ordered Zn0.5Hg0.5S0.5Se0.5 [Cc, #9] by HSE06 => computed energy band gap 1.2 eV
Ca3PI3 [Pmm2, #25] by PET-MAD-S 1.6+D3(BJ) (machine-learned potential) => V/N 39 Å³ per atom; vs observed: Ca3PI3 (I4132): volume = 33.35 Å³/atom (diffraction)
TiTaAl6 [P4/mmm, #123] by HSE06 (remark: doubtful: it includes the strain energy of another functional's geometry) => ΔHf -0.4 eV atom⁻¹
BaSi6N8O [Imm2, #44] by B3LYP => computed minimum direct band gap 6.160 eV
Ca2Ge [Fm-3m, #225], (001) biaxial strain, ε = -0.75% by LC-ωPBE => computed minimum direct band gap 5.035 eV
PbHg2ZnTe3S [Pmm2, #25] by r²SCAN => CBM effective mass 0.19 m_e
BaYTe2 [P4/mmm, #123] by r²SCAN => computed energy band gap 0.0 eV
InGaZnO4 [R3m], -1% biaxial strain in the (0001) plane by r²SCAN => lattice thermal conductivity at 300 K, averaged over x, y and z 25.52 W/(m·K), phonon thermal conductivity κph in the plane normal to c at 300 K 28.39 W/(m·K), phonon thermal conductivity along the c-axis at 300 K 19.79 W/(m·K), average lattice thermal conductivity of the isotopically pure crystal at 300 K 26.16 W/(m·K)